Simulation summary

| compound | space group | system | theory | remark | cell volume per atom [Å^3/atom] | experiment |
|---|---|---|---|---|---|---|
| PbSc2B2Se7 | R32 | - | MACE-MPA-0 (machine-learned potential) | - | 34.6 | - |
| δ-Ni5Ga3 | - | uniaxial strain ε = -2% along [001] | r2SCAN | - | 11.5 | unstrained Ni5Ga3 (Cmmm): volume = 11.92 Å³/atom (diffraction) |
| Y5Co2Sb | I4/mcm | - | PBE | - | 24.3 | - |
| Ba2ZrTiO6 | Fm-3m | -1.6% biaxial strain in the (110) plane | LDA+U+SOC | - | 12.9 | - |
| IrRhAl2 | P4/mmm | +1% biaxial strain in the (001) plane | LDA | - | 13.2 | - |
| Sc2Ta2GaAs | F222 | +1.6% biaxial strain in the (010) plane | PBE | - | 18.7 | - |
| SnGe2O6 | C2 | - | LDA | doubtful: it relaxed to a cell whose proportions differ from the given one's by over 8% | 13.2 | - |
| Li5Cl4Br | Immm | at p = 5 GPa | PBEsol | - | 15.1 | - |
| TaNb3W4Mo4 | Cm | - | PBE | - | 16.6 | - |
| Mo3ReS5Se3 | Cm | (100) biaxial strain, ε = +2.4% | PBE+D3(BJ) | - | 18.7 | - |
| cubic SrTiO3 | Pm-3m | +3% uniaxial strain along [111] | PBEsol | - | 12.0 | unstrained SrTiO3 (Pm-3m): volume = 11.85 Å³/atom (diffraction) |
| Si2CGe | P-4m2 | -2% biaxial strain in the (001) plane | PBE+D3(BJ) | - | 14.6 | - |
| HgZnSe2 | P3m1 | +1% biaxial strain in the (0001) plane | PBE | - | 27.3 | - |
| wurtzite InP | P63mc | - | PET-OMAD-S+D3(BJ) (machine-learned potential) | - | 24.7 | InP (F-43m): volume = 25.03 Å³/atom (diffraction) |
| IrCu | Cmmm | - | PBE | - | 13.7 | - |
| zincblende SiGe | F-43m | (110) biaxial strain, ε = +0.8% | GFN1-xTB (tight binding) | - | 23.4 | - |